We ran GGA-PBEsol on P substituting for Te in wurtzite ZnTe (P63mc) (1 in 18) and found that its substitution energy is 0.95 eV.
Measurements on CdHg4Te5 (alloy, F-43m) find a band gap of 0.15 eV (295 K, standard empirical value). When the cadmium mercury telluride CdHg4Te5 (No. 82) is calculated with HSE12, the calculated maximum gap around the Fermi energy is 0.477 eV and the calculated energy separation between the highest filled and lowest empty states is 0.477 eV.
When the neutral Al self-interstitial (Al_i) in indium aluminum phosphide In4Al3P7 (No. 160) (42-atom cell, from the pure elements) is calculated with LDA (remark: doubtful: it includes the strain energy of another functional's geometry), the ΔE_f is 2.55 eV.
We ran PBEsol+D3(BJ) on the (110) surface of Bi3InTe6 (Cmc21) (9.6 Å film) (remark: doubtful: it includes the strain energy of another functional's geometry) and found that its surface energy is 0.33 J/m².